Calculations on ScNiF$_{6}$ (#148) (at 3 gigapascals) with DFT (r2SCAN) yield an a-axis length of 4.895 Å, a lattice parameter c of 13.58 Å, a volumetric mass density of 3.846 g/cm³, an average nearest-neighbor distance of 1.901 Å, a smallest first-neighbour distance of scandium of 2.012 Å and a longest center-to-vertex distance in the Sc coordination polyhedron of 2.012 Å. With SevenNet-0 (machine-learned potential), we obtain for AlNi (#65) a cell volume per atom of 14.0 Å³/atom. Measurements on AlNi (Pm-3m) find a volume of 11.96 Å³/atom (diffraction). With B3PW91, we obtain for CdTlPSe (#160) a theoretical minimum direct energy gap of 0.583 eV. Calculations on CsRbYInO$_{4}$ (#10) with DFT-PBEsol (remark: without LO-TO splitting) yield a highest phonon wavenumber at q = 0 (without LO–TO splitting) of 476 cm^-1. With rSCAN, we obtain for Ca2SnSe2S (Imm2) (+2.25% biaxial strain in the (001) plane, other dimensions held) a strain-induced change in total energy of 9.561 meV/atom and a mean in-plane stress (negative in compression) of 2.591 GPa. With AK13, we obtain for CsRbLi$_{2}$TiSe$_{4}$ (#3) (remark: doubtful) an electron effective mass m* of 4.04 m_0. Calculations on Cu$_{3}$AlS$_{4}$ (#121) (+1.5% uniaxial strain parallel to [001]) with DFT-PBEsol (remark: without LO-TO splitting) yield a highest phonon wavenumber at q = 0 (without LO–TO splitting) of 424 cm^-1. Calculations on Sc4GeO8 (C2/m) with DFT (r2SCAN) yield a minimum optical phonon frequency ω$_{min}$ at the Γ point (imaginary modes negative) of 105.3 cm^-1, an average electronic part of the relative permittivity of 4.079 and an isotropically averaged refractive index n(λ → ∞) of 2.020. Calculations on Mo$_{2}$WSi$_{6}$ (#21) with hybrid DFT (HSE06) yield a minimum optical phonon frequency ω$_{min}$ at the Γ point (imaginary modes negative) of 181.7 cm^-1. With DFT (LDA), we obtain for AgNi$_{7}$ (#123) (remark: doubtful: it includes the strain energy of another functional's geometry) a formation enthalpy of 0.11 eV/atom. With optB86b-vdW, we obtain for MgPb$_{2}$Zn$_{2}$S$_{5}$ (#160) a directionally averaged hole effective mass (harmonic mean) of 0.366 m_0. Calculations on SrCa$_{2}$Zn$_{2}$Ga$_{2}$ (#166) with DFT-PBEsol yield an elastic tensor component C$_{33}$ of 33.32 GPa, an elastic tensor component C$_{44}$ of 27.65 GPa, a polycrystalline Poisson's ratio ν (Hill average) of 0.199, a polycrystalline longitudinal sound velocity of 4.077 km/s, a shear sound speed (polycrystalline) of 2.499 km/s and a Debye characteristic temperature from elastic data of 281.6 K. With MS-B86bl, we obtain for BaSr$_{4}$N$_{2}$Te$_{2}$ (#12) (remark: doubtful) an electron effective mass m* of 0.24 m_0. Calculations on Cu3Ni3Sn2 (Fmmm) (+3% biaxial strain in the (100) plane) with DFT-PBEsol yield a minimum optical phonon frequency ω$_{min}$ at the Γ point (imaginary modes negative) of 19.99 cm^-1. With DFT (r2SCAN), we obtain for Mg3MoW2Rh6 (Cmmm) a cell volume per atom of 14.7 Å³/atom. Calculations on CaMg2P2 (P-3m1) with DFT-PBEsol yield a cell volume per atom of 21.1 Å³/atom.